Calculated properties

| compound | space group | case | functional | result | lab value |
|---|---|---|---|---|---|
| Fr2Li3GaO4 | Ibam | - | r²SCAN shifted to the HSE06 gap | onset of direct absorption at 1 per μm 4.87 eV; computed onset above band gap 0.06 eV; onset of direct absorption at 10 per μm 5.80 eV; direct absorption at 589 nm 0.00 per μm; efficiency of an ideal solar cell 0.5 μm thick by direct absorption 0.0 % | - |
| Y2NpO6 | Immm | 237Np Mössbauer spectrum | DFT-r2SCAN | isomer shift against NpAl2 (Np) -51 mm/s | - |
| Ra4LaMn3O12 | R-3m | - | r²SCAN+U | sizes of spin moments (with spin-orbit coupling, Mn) 2.47 μB; net spin moment (with spin-orbit coupling) 8.01 μB per formula unit | - |
| La2P3 | R-3m | - | DFT-r2SCAN | interband ε2 (0.5 eV) 31; interband ε2 (0.75 eV) 20; interband ε2 (1 eV) 16; interband ε2 (1.25 eV) 16; interband ε2 (1.5 eV) 16; interband ε2 (2 eV) 16 | - |
| Ba4Ta3VO12 | Im-3m | - | r²SCAN+U | log moment slope with log volume 1.18; hydrostatic bulk modulus 163 GPa | - |
| Rb2P3 | Fmmm | - | r²SCAN+rVV10 | mean Bader charge (Rb) 0.78 e; mean Bader charge (P) -0.52 e | - |
| RbTlNiBr6 | P312 | - | r²SCAN+U+rVV10 | quadrupole coupling size (Br) 189 MHz; highest NQR line (Br) 103 MHz | - |
| GdSbO4 | P2_1/c | - | r²SCAN shifted to the HSE06 gap | refractive index at 589 nm (at 19° from a) 1.98; refractive index at 589 nm (at 28° from c) 2.02; refractive index at 589 nm (along b) 2.03 | - |
| Sr3Cr2O8 | P1 | - | r²SCAN+U | net magnetic moment 0.15 μB/atom | Sr3Cr2O8 (monoclinic, orbitally ordered, C2/c): saturation moment per atom = 0.1515 μB (single crystal, in a saturating field, 1.5 K, pulsed high-field magnetisation) |
| C6H24F2N12O10P2 | P1 | - | r²SCAN+rVV10 shifted to the HSE06 gap | refractive index at long wavelengths 1.59; electronic permittivity 2.53; refractive index at 589 nm 1.61; birefringence at long wavelengths 0.199; birefringence at 589 nm 0.211; Abbe number 50 | - |
| Mg2Cu4Ga3 | Cmce | - | DFT-r2SCAN | mean Bader charge (Mg) 1.58 e; mean Bader charge (Cu) -0.64 e; mean Bader charge (Ga) -0.20 e | - |
| Ca2Pd3PtSi4 | P-4m2 | - | DFT-r2SCAN | width of hyperbolic range 0.00 eV; mean interband ε2 from 800 to 2500 nm 39 | - |
| ordered Cs0.5Rb0.5InCl4 | I-4 | - | r²SCAN+rVV10 | electron mass (in the ab plane) 0.64 m_e; electron mass (along c) 0.70 m_e | - |
| BiCoPaO5 | C2/c | - | DFT-HSE06 | computed least direct gap 2.71 eV; computed band gap with spin-orbit coupling 2.47 eV | - |
| Ba4Tc3O10 | I4/mmm | - | DFT-r2SCAN | hole mass (in the ab plane) 1.5 m_e | - |
| NaBe2GaF8 | C2/m | - | DFT-HSE06 | computed least direct gap 8.13 eV; computed band gap with spin-orbit coupling 8.09 eV | - |